DFT results

Crystal	Symmetry	Case	Theory	Remark	Result	measured
Ca3NbN3	Cmcm	point defect O_N (6-fold site), 1 in 12	HSE06	doubtful: the k-mesh, or the interpolation on it, may be too coarse	theoretical largest eigenvalue gap in the neighborhood of the Fermi level 0.700 eV	-
AgHS	Ama2	-	N12-SX	-	theoretical largest eigenvalue gap in the neighborhood of the Fermi level 2.058 eV; theoretical gap between the highest occupied and lowest unoccupied levels 2.058 eV	-
Re2SSe3	P-1	point defect P_Se (site 2 of 3), 1 in 18	rev-vdW-DF2	doubtful	theoretical largest eigenvalue gap in the neighborhood of the Fermi level 0.348 eV	-
chalcopyrite copper gallium sulfide	I-42d	-	HSE06	-	theoretical largest eigenvalue gap in the neighborhood of the Fermi level 2.149 eV; theoretical gap between the highest occupied and lowest unoccupied levels 2.149 eV	band gap = 2.4 eV (chalcopyrite, 300 K)
scheelite-type calcium molybdate	I41/a	-	DD-r2SCANH	-	theoretical largest eigenvalue gap in the neighborhood of the Fermi level 6.020 eV; theoretical gap between the highest occupied and lowest unoccupied levels 6.020 eV	band gap = 3.79 eV (tetragonal scheelite, powder, UV-vis diffuse reflectance)
In4Ga4SeTe7	Pm	Al substituting for Ga (site 2 of 4), 1 in 8	HSE06+D3(BJ)	-	theoretical largest eigenvalue gap in the neighborhood of the Fermi level 0.937 eV; theoretical gap between the highest occupied and lowest unoccupied levels 0.937 eV	-
CsSnTe2S	P-1	point defect K_Cs, 25% K	sX-LDA	-	theoretical largest eigenvalue gap in the neighborhood of the Fermi level 1.110 eV; theoretical gap between the highest occupied and lowest unoccupied levels 1.110 eV	-
Ba2Sc2O5	Pbam	Sr substituting for Ba, 1 in 8	r2SCANh	-	theoretical largest eigenvalue gap in the neighborhood of the Fermi level 3.932 eV; theoretical gap between the highest occupied and lowest unoccupied levels 3.932 eV	-